Calculated properties

tin cadmium selenide (Sn$_5$CdSe$_6$) (C2/m, #12) was studied in HSE06 hybrid DFT, where its calculated minimum direct energy gap equals 0.403 eV.
Within TASK, lead zinc oxide (PbZnO$_2$) (Pnma, #62) (at p = 8 GPa) is found to have a calculated minimum direct energy gap of 2.979 eV.
SnBr2 (C2/m) was studied in DFT-LDA, where its calculated minimum direct energy gap equals 1.743 eV. As measured, SnBr2 (Pnma) has a band gap of 3.4 eV.
Within DD-r²SCANH, InGaAl2P4 (P-42m, No. 111) (uniaxial ε_[001] = +2.4%, ε_⊥ = 0) is found to have a calculated minimum direct energy gap of 2.305 eV.
Within r²SCAN+D3(BJ), NiAs-type beryllium selenide is found to have a calculated minimum direct energy gap of 3.020 eV. In experiments on BeSe (zincblende, F-43m), the smallest direct gap is 5.5 eV (direct gap at zone centre).
rock-salt lead selenide (Fm-3m, #225) (biaxial ε$_∥$ = -0.5%, (110) plane) was studied in DD-r²SCANH+SOC (remark: doubtful: the gap is so narrow that the bands may be crossed or inverted), where its calculated minimum direct energy gap equals 0.128 eV. Experimentally, unstrained PbSe (rocksalt, Fm-3m) has a smallest direct gap of 0.29 eV (300 K, direct).
orthorhombic indium monosulfide was studied in HSE06 hybrid DFT, where its calculated minimum direct energy gap equals 2.339 eV. Experiment gives it a smallest direct gap of 2.58 eV (orthorhombic, single crystal, 10 K, optical absorption).
Within HSE06+D3(BJ), Sb$_4$S$_5$ (P2$_1$, #4) (at p = 1 GPa) is found to have a calculated minimum direct energy gap of 2.026 eV.
Within HSEsol, In$_4$B$_2$N$_4$AsP (Cm, #8) (lattice parameters set to Ga$_4$B$_2$N$_4$AsP values) is found to have a calculated minimum direct energy gap of 1.011 eV.
Al$_2$PAs (P3m1, #156) (at p = 2 GPa) was studied in HSE06 hybrid DFT, where its calculated minimum direct energy gap equals 2.845 eV.
Within r²SCAN+D3(BJ), BCl (P42/nmc) (at 1.5 GPa) is found to have a calculated minimum direct energy gap of 3.331 eV.
kesterite ZnAg$_2$GeS$_4$ was studied in HSE06 hybrid DFT, where its calculated minimum direct energy gap equals 2.158 eV. Measurements on ZnAg2GeS4 (tetragonal, I-42m) find a band gap of 2.5 eV.
Within sX-LDA, CsRb2InBr3Cl (Pm) (+0.8% biaxial strain in the (001) plane) is found to have a calculated minimum direct energy gap of 3.721 eV.
Within HSE06 hybrid DFT, CsAgI2 (P4/nmm) (on the lattice of CsAgBr2) is found to have a calculated minimum direct energy gap of 2.983 eV.
chalcopyrite copper aluminum diselenide (I-42d, #122) was studied in DFT-LDA, where its calculated minimum direct energy gap equals 0.833 eV. Measurements on it find a band gap of 2.7 eV (chalcopyrite, direct).
Within DFT (PBEsol), half-Heusler SnPtZr (uniaxial [001] strain of -3%) is found to have a calculated minimum direct energy gap of 1.501 eV.
Within HSE06 hybrid DFT, Al$_5$PBi$_2$Sb$_2$ (R3m, #160) (+1.6% biaxial strain in (0001), no Poisson relaxation) is found to have a calculated minimum direct energy gap of 0.333 eV.
Within DFT (PBEsol), thallium cadmium rhodium chloride (TlCdRhCl$_6$) (P312, #149) (biaxial ε$_∥$ = -1%, (10-10) plane) is found to have a calculated minimum direct energy gap of 1.691 eV.
cesium gold magnesium telluride (CsAuMgTe$_2$) (Cmme, #67) (biaxial ε$_∥$ = +1.5%, (010) plane) was studied in RS-DDH, where its calculated minimum direct energy gap equals 3.708 eV.
GaAsO$_4$ (gallium arsenate) (I-4, #82) (lattice parameters set to GaVO$_4$ values) was studied in HSEsol, where its calculated minimum direct energy gap equals 4.816 eV.
Within HSE06 hybrid DFT, InAl3P2Sb2 (Cm) is found to have a calculated minimum direct energy gap of 1.736 eV.
the Mg-Ta-Ir-Zn compound MgTaIrZn (F-43m, #216) was studied in HSE06 hybrid DFT, where its calculated minimum direct energy gap equals 1.266 eV, its hole effective mass (harmonic mean over directions) equals 0.522 m_0, its arithmetic mean of the Voigt and Reuss shear moduli equals 69.18 GPa, its E$_{Hill}$ equals 183.9 GPa, its second-order elastic constant C$_{11}$ equals 221.5 GPa and its second-order elastic constant C$_{12}$ equals 157.9 GPa.
Within evGW@r²SCAN, SnZnCu$_2$S$_3$Se (P1, #1) is found to have a calculated minimum direct energy gap of 0.613 eV.
Al2GaInO6 (R-3, No. 148) (+1% uniaxial strain parallel to [0001]) was studied in AM05, where its calculated minimum direct energy gap equals 3.482 eV.